Calculated properties

tetragonal MnCu4Al5 (P4/mmm, tetragonal), under biaxial strain of -2.25% in the (100) plane by PBEsol+DMFT → largest lasting magnetic moment of any d shell in the paramagnetic regime 1.106 μB, maximum instantaneous local moment of a d shell 2.113 μB, quasiparticle mass enhancement 1.982
rhombohedral Mg2LaBiO6 (R3, rhombohedral) by HSE06 hybrid DFT → average electron effective mass 0.55 m_e
trigonal InGaP2 (P3m1, trigonal), +3% biaxial strain parallel to (0001), zero out-of-plane strain by MACE-MPA-0 (machine-learned potential) → energy difference ΔE with respect to the unstrained lattice 20.45 meV per atom, mean biaxial stress (tension positive) 4.277 GPa
tetragonal Fe2KSe2 (I4/mmm, tetragonal) by revTPSS → D(E) averaged from about 0.2 eV below to about 0.2 eV above E_F 0.444 states/eV per atom, spin polarization near E_F 22.68 %, largest atomic spin magnetic moment 2.814 μB
scheelite-type calcium molybdate (I41/a, tetragonal), shear strain of +6.75% between the [110] and [001] directions by evGW0@r²SCAN → theoretical E_g 6.08 eV; vs expt.: unstrained CaMoO4 (I41/a): band gap 3.87 eV (powder, optical band gap)
orthorhombic V2TaGe6 (C222, orthorhombic) by HSE06 hybrid DFT → V/N 14.8 Å³ per atom
rhombohedral LiAg2BiCl6 (R3, rhombohedral) by GGA-PBEsol (remark: doubtful) → hole eff. mass (directional harmonic avg.) 1.968 m_e
tetragonal ReRh5Ni2 (I4/mmm, tetragonal), pressure: 4 GPa by r2SCAN meta-GGA → D(E) averaged from about 0.2 eV below to about 0.2 eV above E_F 1.007 states/eV per atom, spin polarization near E_F -21.26 %, largest atomic spin magnetic moment 0.674 μB
PbSi5 (Fmm2) by MACE-MPA-0 (machine-learned potential) → V/N 25.0 Å³ per atom
Kr (R-3m) by HSE06+D3 → theoretical direct band gap 8.647 eV, structural energy difference ΔE relative to the hcp phase -0.39 meV per atom; vs expt.: Kr (solid, Fm-3m): band gap 11.6 eV (single crystal)
ZrRuCoAl (F-43m) by GGA-PBEsol → D(E) averaged from about 0.2 eV below to about 0.2 eV above E_F 0.164 states/eV per atom, average v_F 3.475 10⁵ m/s, Voigt–Reuss–Hill shear modulus 97.28 GPa, modulus of elasticity (Hill average) 250.2 GPa, elastic tensor component C11 333.1 GPa, elastic tensor component C12 125.8 GPa
trigonal In7GaSe4S4 (P3m1, trigonal) by HSE06+D3 → lattice constant a 3.911 Å, c 33.72 Å, mass per unit volume 4.898 g/cm³, average nearest-neighbor distance 2.557 Å, minimum first-shell distance around In 2.524 Å, longest In–neighbour distance in the first coordination sphere 2.795 Å
EuNi2In2 (C2/m) by HSE06 hybrid DFT → bulk elastic modulus 62 GPa
monoclinic Ge2TeS3 (C2, monoclinic), -1% [010] uniaxial strain by GGA-PBEsol → median ħω of optical transitions 4.472 eV, energy difference ΔE with respect to the unstrained lattice 0.249 meV per atom, tension-positive uniaxial stress -0.183 GPa
rhombohedral PdZnO2 (R-3m, rhombohedral), shear strain of +3.6% between the [1-100] and [0001] directions by PBEsol+DMFT → theoretical E_g 0.00 eV
rhombohedral ScBiO2 (R-3m, rhombohedral) by r2SCAN meta-GGA → D(E) averaged from about 0.2 eV below to about 0.2 eV above E_F 0.112 states/eV per atom